DFT results

C5Ta3Zr2 (space group C2/m) (+2.25% equibiaxial strain in (001)) was studied in DFT-PBEsol, where its length of lattice vector a equals 10.85 Å, its unit-cell parameter b equals 3.273 Å, its lattice constant c equals 7.804 Å, its ρ_calc equals 10.88 g/cm³, its mean nearest-neighbour (NN) spacing equals 2.238 Å and its distance from carbon to the closest atom in its first coordination shell equals 2.217 Å. AlGa4InP6 (space group P3m1) was studied in DFT (r2SCAN), where its length of lattice vector a equals 3.897 Å, its lattice constant c equals 19.33 Å, its ρ_calc equals 3.963 g/cm³ and its mean nearest-neighbour (NN) spacing equals 2.379 Å. Within DFT-PBEsol, O3-NaCrO2 (space group R-3m) (remark: not the ground state) is found to have a length of lattice vector a of 2.986 Å, a lattice constant c of 15.78 Å, a ρ_calc of 4.375 g/cm³ and a mean nearest-neighbour (NN) spacing of 2.093 Å. Experiment gives it a = 2.96, c = 15.94 Å (O3). ordered Sr0.5Ca0.5CuO2 (space group P4/mmm) (+0.5% equibiaxial strain in (001)) was studied in DFT-PBEsol, where its length of lattice vector a equals 3.873 Å, its lattice constant c equals 6.546 Å, its ρ_calc equals 5.390 g/cm³, its mean nearest-neighbour (NN) spacing equals 2.087 Å, its distance from calcium to the closest atom in its first coordination shell equals 2.479 Å and its first-shell Ca bond distance (max.) equals 2.479 Å. YFe8CoGe2 (space group I41/amd) was studied in DFT-PBE, where its length of lattice vector a equals 10.10 Å and its lattice constant c equals 6.297 Å. Within DFT-PBEsol, AlAs3Ga5Sb3 (space group R3) is found to have a length of lattice vector a of 7.206 Å, a lattice constant c of 20.60 Å, a ρ_calc of 5.192 g/cm³ and a mean nearest-neighbour (NN) spacing of 2.510 Å. Within DFT-PBE, Sc2In3GaN6 (space group P4mm) (-1.2% uniaxial strain along [001]) is found to have a length of lattice vector a of 3.262 Å, a lattice constant c of 13.59 Å, a ρ_calc of 6.754 g/cm³, a mean nearest-neighbour (NN) spacing of 2.204 Å, a distance from scandium to the closest atom in its first coordination shell of 2.095 Å and a first-shell Sc bond distance (max.) of 2.350 Å. Within DFT-PBE, C2Cr3Nb6Ni3 (space group Imm2) is found to have a length of lattice vector a of 8.073 Å, a unit-cell parameter b of 8.131 Å and a lattice constant c of 11.50 Å. Within DFT-PBEsol, LiS2Sb (space group Pmmm) is found to have a length of lattice vector a of 3.489 Å, a unit-cell parameter b of 3.603 Å, a lattice constant c of 6.992 Å, a ρ_calc of 3.643 g/cm³, a mean nearest-neighbour (NN) spacing of 2.447 Å and a distance from lithium to the closest atom in its first coordination shell of 2.404 Å. silver indium selenide (space group P4/nmm) was studied in DFT-PBEsol, where its length of lattice vector a equals 3.913 Å, its lattice constant c equals 11.45 Å, its ρ_calc equals 7.212 g/cm³, its mean nearest-neighbour (NN) spacing equals 2.730 Å, its distance from indium to the closest atom in its first coordination shell equals 2.685 Å and its first-shell In bond distance (max.) equals 2.923 Å. Experimentally, AgInSe2 (chalcopyrite, I-42d) has a density of 5.81 g/cm³ (X-ray). Within rev-vdW-DF2, ordered W0.25Mo0.75Se0.5Te1.5 (space group P3m1) is found to have a length of lattice vector a of 3.476 Å, a lattice constant c of 27.60 Å, a ρ_calc of 8.021 g/cm³ and a mean nearest-neighbour (NN) spacing of 2.673 Å. Within PBE+D3(BJ), SSeW (space group Cm) (ε_[010] = +1.5%, uniaxial) is found to have a length of lattice vector a of 12.63 Å, a unit-cell parameter b of 3.268 Å, a lattice constant c of 5.556 Å, a ρ_calc of 8.647 g/cm³, a mean nearest-neighbour (NN) spacing of 2.448 Å and a distance from sulfur to the closest atom in its first coordination shell of 2.400 Å. Within DFT-PBEsol, ordered Sn0.25Ge0.75 (space group P6_3mc) (+0.5% equibiaxial strain in (0001)) is found to have a length of lattice vector a of 4.187 Å, a lattice constant c of 13.64 Å, a ρ_calc of 5.396 g/cm³, a mean nearest-neighbour (NN) spacing of 2.522 Å, a distance from tin to the closest atom in its first coordination shell of 2.599 Å and a first-shell Sn bond distance (max.) of 2.642 Å. Within DFT-PBE, wurtzite aluminum antimonide (space group P6_3mc) (-1.2% equibiaxial strain in (11-20)) is found to have a length of lattice vector a of 4.364 Å, a lattice constant c of 7.146 Å, a ρ_calc of 4.151 g/cm³, a mean nearest-neighbour (NN) spacing of 2.676 Å, a distance from aluminum to the closest atom in its first coordination shell of 2.676 Å and a first-shell Al bond distance (max.) of 2.687 Å. Measurements on unstrained AlSb (F-43m) find a density of 4.18 g/cm³ (solid at its melting point). defect chalcopyrite zinc indium selenide was studied in DFT-PBE, where its length of lattice vector a equals 5.810 Å, its lattice constant c equals 11.77 Å, its ρ_calc equals 5.105 g/cm³, its mean nearest-neighbour (NN) spacing equals 2.542 Å and its shortest interatomic distance involving In equals 2.639 Å. Experimentally, ZnIn2Se4 (I-4) has a = 5.711, c = 11.42 Å (defect chalcopyrite, 298 K) and a density of 5.44 g/cm³ (defect chalcopyrite). calcium carbide (space group I4/mmm) was studied in DFT-PBEsol, where its length of lattice vector a equals 3.825 Å, its lattice constant c equals 6.346 Å, its ρ_calc equals 2.293 g/cm³, its mean nearest-neighbour (NN) spacing equals 1.688 Å and its shortest interatomic distance involving Ca equals 2.542 Å. In experiments on it, a = 3.87, c = 6.37 Å (C11 tetragonal) and the density is 2.22 g/cm³ (specific gravity). Within rev-vdW-DF2, ordered W0.5Mo0.5Se0.5Te1.5 (space group P3m1) (+2.4% equibiaxial strain in (0001)) is found to have a length of lattice vector a of 3.571 Å, a lattice constant c of 13.67 Å, a ρ_calc of 8.159 g/cm³, a mean nearest-neighbour (NN) spacing of 2.696 Å, a distance from molybdenum to the closest atom in its first coordination shell of 2.592 Å and a first-shell Mo bond distance (max.) of 2.753 Å. Within DFT-PBE, ordered W0.5Mo0.5O3 (space group P4/mmm) (under an applied pressure of 9 GPa) is found to have a length of lattice vector a of 5.344 Å, a lattice constant c of 3.779 Å, a ρ_calc of 5.781 g/cm³, a mean nearest-neighbour (NN) spacing of 1.886 Å, a distance from tungsten to the closest atom in its first coordination shell of 1.890 Å and a first-shell W bond distance (max.) of 1.895 Å. KMgBi (space group P4/nmm) was studied in DFT-PBEsol, where its length of lattice vector a equals 4.865 Å, its lattice constant c equals 8.365 Å, its ρ_calc equals 4.569 g/cm³ and its mean nearest-neighbour (NN) spacing equals 3.203 Å. Experimentally, it has a = 4.881, c = 8.382 Å. K2Ni2O7Si2 (space group P-31m) was studied in PBE+U, where its length of lattice vector a equals 5.121 Å and its lattice constant c equals 6.614 Å. lead zirconate (space group Amm2) was studied in DFT-PBEsol, where its length of lattice vector a equals 4.118 Å, its unit-cell parameter b equals 5.864 Å, its lattice constant c equals 5.995 Å, its ρ_calc equals 7.947 g/cm³ and its mean nearest-neighbour (NN) spacing equals 2.097 Å. As measured, it has a = 4.134, b = 5.89, c = 5.897 Å (diffraction, on the paper's own axes). As measured, PbZrO3 (Pbam) has a density of 8.3 g/cm³. Mo2SSe3 (space group Imm2) was studied in r2SCAN+D3(BJ), where its length of lattice vector a equals 3.268 Å, its unit-cell parameter b equals 25.72 Å, its lattice constant c equals 5.658 Å, its ρ_calc equals 6.437 g/cm³, its mean nearest-neighbour (NN) spacing equals 2.483 Å and its distance from sulfur to the closest atom in its first coordination shell equals 2.403 Å. Within DFT-PBEsol, Fe2OS (space group C2/m) is found to have a length of lattice vector a of 6.017 Å, a unit-cell parameter b of 2.993 Å, a lattice constant c of 5.310 Å, a ρ_calc of 5.819 g/cm³, a mean nearest-neighbour (NN) spacing of 2.168 Å and a conventional unit-cell parameter β of 107.6 °. Within DFT-PBE, CuMg4Ni (space group P6_222) is found to have a length of lattice vector a of 5.218 Å and a lattice constant c of 13.45 Å. IrSi4Ti3 (space group Pm) (+1.6% equibiaxial strain in (001)) was studied in DFT (r2SCAN), where its length of lattice vector a equals 4.994 Å, its unit-cell parameter b equals 3.820 Å, its lattice constant c equals 6.113 Å, its ρ_calc equals 6.385 g/cm³, its mean nearest-neighbour (NN) spacing equals 2.507 Å and its distance from iridium to the closest atom in its first coordination shell equals 2.510 Å. NbWTe4 (space group P-6m2) (+1% uniaxial strain along [1-100]) was studied in rev-vdW-DF2, where its length of lattice vector a equals 3.626 Å, its lattice constant c equals 13.85 Å, its ρ_calc equals 8.341 g/cm³, its mean nearest-neighbour (NN) spacing equals 2.770 Å, its distance from tellurium to the closest atom in its first coordination shell equals 2.748 Å and its first-shell Te bond distance (max.) equals 2.800 Å. Within DFT (r2SCAN), ordered Ge0.2Sn0.8S0.4Te0.6 (space group I4mm) is found to have a length of lattice vector a of 4.331 Å, a lattice constant c of 30.99 Å, a ρ_calc of 5.681 g/cm³, a mean nearest-neighbour (NN) spacing of 2.795 Å, a distance from tellurium to the closest atom in its first coordination shell of 2.961 Å and a first-shell Te bond distance (max.) of 3.713 Å. AlBN6Sc4 (space group P3m1) was studied in DFT (r2SCAN), where its length of lattice vector a equals 3.359 Å, its lattice constant c equals 15.30 Å, its ρ_calc equals 3.350 g/cm³ and its mean nearest-neighbour (NN) spacing equals 1.905 Å. Within DFT (LDA), CoMgO2 (space group Pmmm) (+2% equibiaxial strain in (100)) is found to have a length of lattice vector a of 2.811 Å, a unit-cell parameter b of 3.029 Å, a lattice constant c of 4.239 Å, a ρ_calc of 5.301 g/cm³, a mean nearest-neighbour (NN) spacing of 2.066 Å and a distance from magnesium to the closest atom in its first coordination shell of 2.066 Å. ordered Ta0.5Nb0.5Se4 (space group P422) (-0.75% equibiaxial strain in (001)) was studied in DFT-PBE, where its length of lattice vector a equals 5.943 Å, its lattice constant c equals 6.481 Å, its ρ_calc equals 6.570 g/cm³, its mean nearest-neighbour (NN) spacing equals 2.585 Å, its distance from tantalum to the closest atom in its first coordination shell equals 2.685 Å and its first-shell Ta bond distance (max.) equals 2.685 Å. Within DFT-PBEsol, Sr4Bi3 (space group I-43d) (+2.4% uniaxial strain along [111]) is found to have a length of lattice vector a of 10.07 Å, a ρ_calc of 6.364 g/cm³, a mean nearest-neighbour (NN) spacing of 3.365 Å, a distance from strontium to the closest atom in its first coordination shell of 3.363 Å, a first-shell Sr bond distance (max.) of 3.862 Å and a mean transverse strain ε_trans of -0.789 %. Experiment gives unstrained Sr4Bi3 (I-43d) a = 10.101 Å (single crystal, single-crystal X-ray diffraction). alpha-gallium oxide (ε_[11-20] = +2.4%, uniaxial) was studied in DFT-PBEsol, where its length of lattice vector a equals 5.003 Å, its lattice constant c equals 13.38 Å, its ρ_calc equals 6.337 g/cm³, its mean nearest-neighbour (NN) spacing equals 1.931 Å, its distance from oxygen to the closest atom in its first coordination shell equals 1.928 Å and its first-shell O bond distance (max.) equals 2.110 Å. As measured, unstrained Ga2O3 (R-3c) has a = 4.982, c = 13.433 Å (powder). As measured, unstrained Ga2O3 (alpha, R-3c) has a density of 6.44 g/cm³.